Task: estimate the GGA-PBEsol result for Sc$_{5}$InN$_{6}$ (P4/mmm, no. 123).
Answer: elastic constant C$_{44}$ 150.3 GPa, Poisson's ratio (Hill) 0.212, longitudinal acoustic velocity (polycrystalline average) 8.857 km s⁻¹, aggregate shear-wave velocity V$_{S}$ 5.356 km s⁻¹ and Debye characteristic temperature from elastic data 782.2 K

Q: What does PET-OMAD-S+D3(BJ) (machine-learned potential) give for CdZn$_{5}$Se$_{3}$Te$_{3}$ (P3m1, no. 156)?
A: The elastic constant C$_{44}$ is 17.58 GPa, the Poisson's ratio (Hill) is 0.334, the longitudinal acoustic velocity (polycrystalline average) is 3.824 km s⁻¹, the aggregate shear-wave velocity V$_{S}$ is 1.907 km s⁻¹ and the Debye characteristic temperature from elastic data is 217.5 K.

Q: What does PET-OMat-S (machine-learned potential) give for TaNbP2 (P4/mmm)?
A: The elastic constant C$_{44}$ is 42.26 GPa, the Poisson's ratio (Hill) is 0.318, the longitudinal acoustic velocity (polycrystalline average) is 5.663 km s⁻¹, the aggregate shear-wave velocity V$_{S}$ is 2.926 km s⁻¹ and the Debye characteristic temperature from elastic data is 384.4 K.

Q: What does MACE-MPA-0 (machine-learned potential) give for ScInGa$_{2}$O$_{6}$ (R3, no. 146)?
A: The elastic constant C$_{44}$ is 68.77 GPa, the Poisson's ratio (Hill) is 0.316, the longitudinal acoustic velocity (polycrystalline average) is 6.891 km s⁻¹, the aggregate shear-wave velocity V$_{S}$ is 3.576 km s⁻¹ and the Debye characteristic temperature from elastic data is 531.5 K.

Task: estimate the SevenNet-l3i5 (machine-learned potential) result for Sn$_{3}$GeSi$_{2}$ (P3m1, no. 156).
Answer: elastic constant C$_{44}$ 18.75 GPa, Poisson's ratio (Hill) 0.304, Vickers hardness predicted by an empirical model 3.276 GPa, longitudinal acoustic velocity (polycrystalline average) 4.031 km s⁻¹, aggregate shear-wave velocity V$_{S}$ 2.139 km s⁻¹ and Debye characteristic temperature from elastic data 233.5 K

Q: What does PET-OMat-S (machine-learned potential) give for Nb$_{4}$C$_{3}$Hf (P6$_{3}$/mmc, no. 194)?
A: The elastic constant C$_{44}$ is 44.23 GPa, the Poisson's ratio (Hill) is 0.341, the longitudinal acoustic velocity (polycrystalline average) is 5.772 km s⁻¹, the aggregate shear-wave velocity V$_{S}$ is 2.834 km s⁻¹ and the Debye characteristic temperature from elastic data is 393.9 K.

Q: What does MACE-MPA-0 (machine-learned potential) give for HfMoCN (R3m)?
A: The elastic constant C$_{44}$ is 130.9 GPa.

Task: estimate the MACE-MPA-0 (machine-learned potential) result for CaPbHf$_{2}$O$_{6}$ (P4/mmm, no. 123).
Answer: elastic constant C$_{44}$ 62.56 GPa, Poisson's ratio (Hill) 0.289, longitudinal acoustic velocity (polycrystalline average) 5.830 km s⁻¹, aggregate shear-wave velocity V$_{S}$ 3.177 km s⁻¹ and Debye characteristic temperature from elastic data 437.1 K

Q: What does GGA-PBEsol give for InGaSb2 (P3m1) (remark: doubtful)?
A: The elastic constant C$_{44}$ is 19.34 GPa, the Poisson's ratio (Hill) is 0.281, the Vickers hardness predicted by an empirical model is 3.555 GPa, the longitudinal acoustic velocity (polycrystalline average) is 3.707 km s⁻¹, the aggregate shear-wave velocity V$_{S}$ is 2.045 km s⁻¹ and the Debye characteristic temperature from elastic data is 214.7 K.

Task: estimate the PET-OMAD-S (machine-learned potential) result for PbZnTe$_{2}$ (R-3m, no. 166).
Answer: elastic constant C$_{44}$ 21.31 GPa

Task: estimate the GGA-PBEsol result for CaAl2Si2-type BaCd$_{2}$As$_{2}$.
Answer: elastic constant C$_{44}$ 25.26 GPa, Poisson's ratio (Hill) 0.264, longitudinal acoustic velocity (polycrystalline average) 3.771 km s⁻¹, aggregate shear-wave velocity V$_{S}$ 2.137 km s⁻¹ and Debye characteristic temperature from elastic data 236.0 K

Task: estimate the MACE-MPA-0 (machine-learned potential) result for Na$_{2}$AgSn (P6$_{3}$/mmc, no. 194).
Answer: elastic constant C$_{44}$ 11.95 GPa, Poisson's ratio (Hill) 0.318, longitudinal acoustic velocity (polycrystalline average) 3.215 km s⁻¹, aggregate shear-wave velocity V$_{S}$ 1.661 km s⁻¹ and Debye characteristic temperature from elastic data 186.1 K

Task: estimate the SevenNet-0 (machine-learned potential) result for Mg$_{6}$ZnS$_{7}$ (R-3m, no. 166).
Answer: elastic constant C$_{44}$ 29.38 GPa, Poisson's ratio (Hill) 0.304, longitudinal acoustic velocity (polycrystalline average) 6.301 km s⁻¹, aggregate shear-wave velocity V$_{S}$ 3.344 km s⁻¹ and Debye characteristic temperature from elastic data 427.4 K

Q: What does PBE+D3(BJ) give for In$_{2}$SSe$_{2}$ (P-3m1, no. 164)?
A: The elastic constant C$_{44}$ is 7.40 GPa and the Poisson's ratio (Hill) is 0.304.

Task: estimate the SevenNet-l3i5 (machine-learned potential) result for MgInAlO$_{4}$ (R3m, no. 160).
Answer: elastic constant C$_{44}$ 64.11 GPa, Poisson's ratio (Hill) 0.321, longitudinal acoustic velocity (polycrystalline average) 7.016 km s⁻¹, aggregate shear-wave velocity V$_{S}$ 3.604 km s⁻¹ and Debye characteristic temperature from elastic data 531.8 K

Task: estimate the PET-OMat-S (machine-learned potential) result for In2Al4PAs5 (P3m1).
Answer: elastic constant C$_{44}$ 9.04 GPa

Task: estimate the MACE-MPA-0 (machine-learned potential) result for Zn$_{5}$S$_{2}$SeTe$_{2}$ (R3m, no. 160).
Answer: elastic constant C$_{44}$ 18.83 GPa, Poisson's ratio (Hill) 0.304, longitudinal acoustic velocity (polycrystalline average) 3.993 km s⁻¹, aggregate shear-wave velocity V$_{S}$ 2.117 km s⁻¹ and Debye characteristic temperature from elastic data 241.9 K

Task: estimate the SevenNet-0 (machine-learned potential) result for Ba$_{2}$ZrRuO$_{6}$ (P4/mmm, no. 123).
Answer: elastic constant C$_{44}$ 68.20 GPa, Poisson's ratio (Hill) 0.290, longitudinal acoustic velocity (polycrystalline average) 6.179 km s⁻¹, aggregate shear-wave velocity V$_{S}$ 3.362 km s⁻¹ and Debye characteristic temperature from elastic data 458.1 K

Task: estimate the GFN1-xTB (tight binding) result for B6N5P (P-6m2).
Answer: elastic constant C$_{44}$ 2.23 GPa and Poisson's ratio (Hill) 0.301

Task: estimate the SevenNet-l3i5 (machine-learned potential) result for Co$_{2}$AgAl$_{2}$ (I4/mmm, no. 139) (remark: doubtful: it relaxed to a cell whose proportions differ from the given one's by over 8%).
Answer: elastic constant C$_{44}$ 40.40 GPa, Poisson's ratio (Hill) 0.371, longitudinal acoustic velocity (polycrystalline average) 5.463 km s⁻¹, aggregate shear-wave velocity V$_{S}$ 2.475 km s⁻¹ and Debye characteristic temperature from elastic data 348.8 K

Task: estimate the PET-OMat-S (machine-learned potential) result for Ir2Co3Al5 (P-6m2).
Answer: elastic constant C$_{44}$ 14.99 GPa and Poisson's ratio (Hill) 0.352

Q: What does rev-vdW-DF2 give for LiPdZn$_{2}$ (Fm-3m, no. 225) (under 5 GPa pressure)?
A: The elastic constant C$_{44}$ is 75.23 GPa and the Poisson's ratio (Hill) is 0.387.

Task: estimate the PET-OMAD-S (machine-learned potential) result for MoSi3C4 (P3m1).
Answer: elastic constant C$_{44}$ 66.82 GPa, Poisson's ratio (Hill) 0.288, longitudinal acoustic velocity (polycrystalline average) 9.066 km s⁻¹, aggregate shear-wave velocity V$_{S}$ 4.950 km s⁻¹ and Debye characteristic temperature from elastic data 741.5 K

Task: estimate the PET-OMAD-S (machine-learned potential) result for LaAgPb$_{5}$ (P4/mmm, no. 123).
Answer: elastic constant C$_{44}$ 6.28 GPa, Poisson's ratio (Hill) 0.429, longitudinal acoustic velocity (polycrystalline average) 2.277 km s⁻¹, aggregate shear-wave velocity V$_{S}$ 0.801 km s⁻¹ and Debye characteristic temperature from elastic data 88.24 K

Task: estimate the GGA-PBE result for Mg3O2Te (P-3m1) (remark: doubtful: differences from other cells or methods may come from unequal k-meshes, smearings or other settings).
Answer: elastic constant C$_{44}$ 40.63 GPa, Poisson's ratio (Hill) 0.342, longitudinal acoustic velocity (polycrystalline average) 5.322 km s⁻¹, aggregate shear-wave velocity V$_{S}$ 2.606 km s⁻¹ and Debye characteristic temperature from elastic data 355.6 K

Experimentally, Rb (Im-3m) has a C44 of 1.64 GPa (single crystal, 298 K) and a Poisson's ratio of 0.3 (bcc, 298 K).
Task: estimate the revPBE result for body-centered cubic Rb.
Answer: elastic constant C$_{44}$ 1.79 GPa and Poisson's ratio (Hill) 0.348

Task: estimate the r2SCAN+rVV10 result for Ge$_{2}$BiInS$_{5}$ (P3m1, no. 156).
Answer: elastic constant C$_{44}$ 16.31 GPa and Poisson's ratio (Hill) 0.319

Q: What does PET-OMat-S (machine-learned potential) give for Nb$_{2}$RuCu (P4mm, no. 99)?
A: The elastic constant C$_{44}$ is 80.70 GPa and the Poisson's ratio (Hill) is 0.370.

Q: What does PET-OMat-S (machine-learned potential) give for SnGe$_{2}$SeTe$_{2}$ (P-3m1, no. 164)?
A: The elastic constant C$_{44}$ is 43.45 GPa, the Poisson's ratio (Hill) is 0.258, the longitudinal acoustic velocity (polycrystalline average) is 3.656 km s⁻¹, the aggregate shear-wave velocity V$_{S}$ is 2.089 km s⁻¹ and the Debye characteristic temperature from elastic data is 229.4 K.

Task: estimate the rVV10 result for GeSSe (P3m1, no. 156).
Answer: elastic constant C$_{44}$ 8.51 GPa

Q: What does GGA-PBEsol give for MgSnN$_{2}$ (R3m, no. 160)?
A: The elastic constant C$_{44}$ is 43.91 GPa, the Poisson's ratio (Hill) is 0.303, the longitudinal acoustic velocity (polycrystalline average) is 6.237 km s⁻¹, the aggregate shear-wave velocity V$_{S}$ is 3.316 km s⁻¹ and the Debye characteristic temperature from elastic data is 457.0 K.

Measurements on Mg3Sb2 (P-3m1) find a longitudinal speed of sound of 3.79 km/s, a transverse speed of sound of 1.984 km/s (polycrystal, resonant ultrasound spectroscopy) and a Debye temperature of 241 K (single crystal, calorimetric, T^3 term of low-temperature heat capacity).
Task: estimate the PET-OMat-S (machine-learned potential) result for Mg3Sb2 (P-3m1).
Answer: elastic constant C$_{44}$ 13.94 GPa, Poisson's ratio (Hill) 0.346, longitudinal acoustic velocity (polycrystalline average) 3.939 km s⁻¹, aggregate shear-wave velocity V$_{S}$ 1.913 km s⁻¹ and Debye characteristic temperature from elastic data 214.5 K